formula	symmetry	case	method	remark	ΔE<sub>f</sub> [eV/atom]	experimental value
ordered Zn<sub>0.5</sub>Hg<sub>0.5</sub>S<sub>0.5</sub>Se<sub>0.5</sub>	R3m	-	PET-OMat-S (machine-learned potential)	-	-0.43	-
ZnSnO<sub>3</sub>	Ibam	-	PBE	-	-1.34	-
Y2S2Se	P-3m1	-	PBE+D3(BJ)	-	-1.65	-
ordered Sc<sub>0.5</sub>Al<sub>0.5</sub>N	R-3m	R-3m order with 38% unlike pairs	LDA	doubtful: it includes the strain energy of another functional's geometry	-1.89	-
NbZrTi2O8	I-4m2	-	MACE-MPA-0 (machine-learned potential)	-	-3.01	-
TaW<sub>2</sub>	I4/mmm	-	PBEsol	-	-0.11	-
Mg5Zn3Se8	R3m	-	MACE-MPA-0+D3(BJ) (machine-learned potential)	-	-1.00	-
ordered Zr<sub>1.5</sub>Ti<sub>1.5</sub>InC	P-4m2	-	PBE	-	-0.54	-
NaAlGa	P4/nmm	-	PBE	doubtful: it includes the strain energy of another functional's geometry	-0.09	-
In2MnGeTe5	P3m1	-	LDA	doubtful: it includes the strain energy of another functional's geometry	-0.07	-
ScGe<sub>2</sub>SbSe<sub>5</sub>	P3m1	-	LDA+SOC	doubtful: it includes the strain energy of another functional's geometry	-0.58	-
2H-ZnSe	-	-	PBE+D3(BJ)	-	-0.65	ZnSe (F-43m): formation enthalpy -160 kJ/mol (298 K, thermochemical tables)